PBE+D3(BJ) predicts that MoAsF (R3m) has a lattice parameter along the a axis of 3.031 Å, a c-axis lattice parameter of 18.05 Å, a D_calc of 6.586 g cm⁻³, a mean nearest-neighbour (NN) spacing of 2.306 Å and a mean spacing of neighbouring layers of 6.018 Å. GGA-PBEsol predicts that Ge substituting for Ga in Ga2Al2PAs3 (P-4m2) (under +0.5% of biaxial strain in the (001) plane (on the ordered crystal's own axes), 1 in 8) has a lattice parameter along the a axis of 3.994 Å, a c-axis lattice parameter of 11.18 Å, a ⟨dNN⟩ (dopant site, 4-fold coordination) of 2.500 Å and a relative change in volume per atom of 0.304 %. GGA-PBEsol predicts that ZrSi2-type HfSi2 has a lattice parameter along the a axis of 3.659 Å, a length of lattice vector b of 14.39 Å, a c-axis lattice parameter of 3.643 Å, a D_calc of 8.125 g cm⁻³, a mean nearest-neighbour (NN) spacing of 2.558 Å and a shortest interatomic distance of 2.414 Å. In experiments on HfSi2 (Cmcm), a = 3.677, b = 14.55, c = 3.649 Å (X-ray diffraction, on the paper's own axes) and the density is 8.03 g/cm³ (orthorhombic, theoretical (X-ray) density). GGA-PBEsol predicts that Ga_{Mg} in CaMgS2 (R-3m) (1 in 7) has a lattice parameter along the a axis of 3.835 Å, a c-axis lattice parameter of 18.75 Å, a ⟨dNN⟩ (dopant site, 6-fold coordination) of 2.658 Å and a relative change in volume per atom of 0.524 %. GGA-PBE predicts that orthorhombic NaTaO3 (Pnma) has a lattice parameter along the a axis of 5.584 Å, a length of lattice vector b of 7.861 Å, a c-axis lattice parameter of 5.528 Å, a D_calc of 6.896 g cm⁻³, a mean nearest-neighbour (NN) spacing of 2.086 Å and a shortest interatomic distance of 1.997 Å. Experimentally, NaTaO3 (Pnma) has a = 3.881 Å (perovskite, pseudocubic one-formula cell, on the paper's own axes) and a density of 7.119 g/cm³ (perovskite type, X-ray cell volume). GGA-PBE predicts that Ni2GeSi (Pmc21) has a lattice parameter along the a axis of 3.406 Å, a length of lattice vector b of 5.752 Å, a c-axis lattice parameter of 5.300 Å, a D_calc of 6.976 g cm⁻³, a mean nearest-neighbour (NN) spacing of 2.319 Å and a shortest interatomic distance of 2.292 Å. GGA-PBEsol gives a sheet of CoCrS2Br2 a lattice parameter along the a axis of 3.411 Å, a length of lattice vector b of 4.510 Å and a vertical distance between the top and bottom atoms of 5.492 Å. GGA-PBEsol predicts that Mg_{Sc} (site 1 of 3) in Sc5GaN6 (C2/m) (1 in 10) has a lattice parameter along the a axis of 16.18 Å, a length of lattice vector b of 3.128 Å, a c-axis lattice parameter of 5.426 Å, a ⟨dNN⟩ (dopant site, 6-fold coordination) of 2.242 Å and a relative change in volume per atom of -0.483 %. GGA-PBEsol predicts that a film with its surfaces parallel to the (11-20) planes of AsP (about 9 Å thick) has a lattice parameter along the a axis of 3.828 Å, a length of lattice vector b of 5.279 Å, a mean nearest-neighbour (NN) spacing of 2.304 Å and a vertical distance between the top and bottom atoms of 7.105 Å. GGA-PBE predicts that a film with its surfaces parallel to the (100) planes of InBi (about 7 Å thick) has a lattice parameter along the a axis of 4.961 Å, a length of lattice vector b of 5.087 Å, a mean nearest-neighbour (NN) spacing of 3.254 Å and a vertical distance between the top and bottom atoms of 4.933 Å. GGA-PBEsol predicts that Al3N2As (P3m1) has a lattice parameter along the a axis of 3.288 Å, a c-axis lattice parameter of 8.742 Å, a D_calc of 3.729 g cm⁻³, a mean nearest-neighbour (NN) spacing of 1.991 Å and a shortest interatomic distance of 1.890 Å. GGA-PBEsol predicts that C_{B} (site 1 of 3) in hP12-WB2 (1 in 32) has a lattice parameter along the a axis of 2.993 Å, a c-axis lattice parameter of 13.98 Å, a ⟨dNN⟩ (dopant site, 3-fold coordination) of 1.806 Å and a relative change in volume per atom of -0.361 %.